HfTaNb2N4 (#99) by OFR2 → density of states N(E) averaged over approximately E_F ± 0.2 eV 0.421 states/eV per atom
Ba3In2WO9 (P-3m1) by HSE06+BSE → binding energy of the lowest Q = 0 exciton 0.510 eV, refractive index at λ = 589 nm from the Bethe–Salpeter equation 2.167
MgTe (R-3m) by rVV10 → calculated band gap E_g 1.77 eV [observed: MgTe (phase not stated): band gap = 3.5 eV (approximate)]
scheelite-type ScVO4 (#88), -0.75% isotropic strain within the (001) plane by r²SCANh → volume per atom 10.3 Å3/atom [observed: unstrained ScVO4 (I41/amd): volume = 11.72 Å³/atom (diffraction)]
BeHgZnS3 (#44), +0.75% isotropic strain within the (100) plane by HSE06 hybrid DFT → calculated smallest valence-to-conduction band gap at the same k-point 2.296 eV
RbCuSeTe2 (#15) by HSE06 hybrid DFT → calculated band gap E_g 0.00 eV
ordered Sr0.5Ca0.5S (#166), +2% isotropic strain within the (10-10) plane by DFT (PBEsol) → volume per atom 25.0 Å3/atom
CSi3 (P-6m2), +1.5% biaxial strain in the (0001) plane by r2SCAN meta-GGA → ε_⊥ (normal to the (0001) plane) -0.438 %
IrTeCl (#156) by r²SCAN+rVV10 → calculated smallest valence-to-conduction band gap at the same k-point 1.706 eV
ZnSnBi2 (#122), +1.5% [001] uniaxial strain by PET-OMat-S (machine-learned potential) (remark: without LO-TO splitting) → highest-frequency Γ mode without LO–TO splitting 160 cm^-1
HfZrSe3Te (#156), -0.75% [1-100] uniaxial strain by HSE06+D3(BJ) → density of states N(E) averaged over approximately E_F ± 0.2 eV 0.128 states/eV per atom, total energy per atom referenced to zero strain 0.466 meV atom⁻¹, uniaxial tensile stress (negative in compression) -0.827 GPa
In5P2As2Sb (#8) by HISS → calculated band gap E_g 0.73 eV